TaWS2Se2 (No. 156); r2SCAN+D3(BJ) (remark: without LO-TO splitting); highest zone-center phonon frequency: 410 cm-1
MgCd2HgTe4 (No. 111), at p = 1 GPa; HISS (remark: without LO-TO splitting); highest zone-center phonon frequency: 259 cm-1
Ga2AlBP4 (No. 160); PET-OMAD-S (machine-learned potential) (remark: without LO-TO splitting); highest zone-center phonon frequency: 711 cm-1
Hf2TiSe6 (No. 164), with the lattice vectors of Hf2TiS6; rVV10 (remark: without LO-TO splitting); highest zone-center phonon frequency: 295 cm-1
tetragonal scheelite BiVO4 (No. 88), +1.5% isotropic strain within the (110) plane; PBEsol (remark: without LO-TO splitting); highest zone-center phonon frequency: 804 cm-1; vs lab value: unstrained BiVO4 (monoclinic, C2/c): highest zone-centre phonon = 825 cm⁻¹ (powder, Raman spectroscopy)
W3MoC2Si2 (No. 156); PET-OMat-S (machine-learned potential) (remark: without LO-TO splitting); highest zone-center phonon frequency: 589 cm-1
RbLiSnCl6 (No. 149), at p = 3 GPa; r²SCAN (remark: without LO-TO splitting); highest zone-center phonon frequency: 344 cm-1
CaAgSeCl (No. 166), -1.5% isotropic strain within the (0001) plane; r2SCAN+D3(BJ) (remark: without LO-TO splitting); highest zone-center phonon frequency: 269 cm-1
YAgO2 (No. 194); LDA+U (remark: without LO-TO splitting); highest zone-center phonon frequency: 678 cm-1
IrAgTe4 (No. 10), at p = 1 GPa; BLYP (remark: without LO-TO splitting); highest zone-center phonon frequency: 176 cm-1
PbSnSSe (Pmm2); r²SCAN (remark: without LO-TO splitting); highest zone-center phonon frequency: 177 cm-1
B4P3Sb (No. 156), uniaxial strain ε = +1% along [1-100]; GFN1-xTB (tight binding) (remark: without LO-TO splitting); highest zone-center phonon frequency: 778 cm-1
AgSn2Te3 (No. 71); r²SCAN (remark: without LO-TO splitting); highest zone-center phonon frequency: 119 cm-1
15R-SiC, uniaxial strain ε = +0.8% along [11-20]; non-SCC DFTB (tight binding) (remark: without LO-TO splitting); highest zone-center phonon frequency: 797 cm-1; vs lab value: unstrained SiC (15R, R3m): highest zone-centre phonon = 965 cm⁻¹ (Raman)
Na2BiInTe4 (No. 10); r²SCAN (remark: without LO-TO splitting); highest zone-center phonon frequency: 156 cm-1
Pd3Rh (No. 221), with the lattice vectors of Pd3Ag; PBEsol (remark: without LO-TO splitting); highest zone-center phonon frequency: 206 cm-1
GaInF4 (No. 15); r²SCAN (remark: without LO-TO splitting); highest zone-center phonon frequency: 597 cm-1
K2CuAuO4 (No. 38), with the lattice vectors of Rb2CuAuO4; MACE-MPA-0+D3(BJ) (machine-learned potential) (remark: without LO-TO splitting); highest zone-center phonon frequency: 608 cm-1
Pt2AuCu (No. 123); HSE06 (remark: without LO-TO splitting); highest zone-center phonon frequency: 185 cm-1
BaCuAs (P-6m2); AM05 (remark: without LO-TO splitting); highest zone-center phonon frequency: 201 cm-1
RbCrSe2 (No. 160); r²SCAN (remark: without LO-TO splitting); highest zone-center phonon frequency: 268 cm-1
Zn4InGaO7 (P63/mmc), -3.6% biaxial strain in the (11-20) plane; r²SCAN (remark: without LO-TO splitting); highest zone-center phonon frequency: 678 cm-1
MgZn4Se5 (I-4m2), -1.5% biaxial strain in the (001) plane; r²SCAN (remark: without LO-TO splitting); highest zone-center phonon frequency: 347 cm-1
YCuGe (No. 186); r²SCAN (remark: doubtful; without LO-TO splitting); highest zone-center phonon frequency: 241 cm-1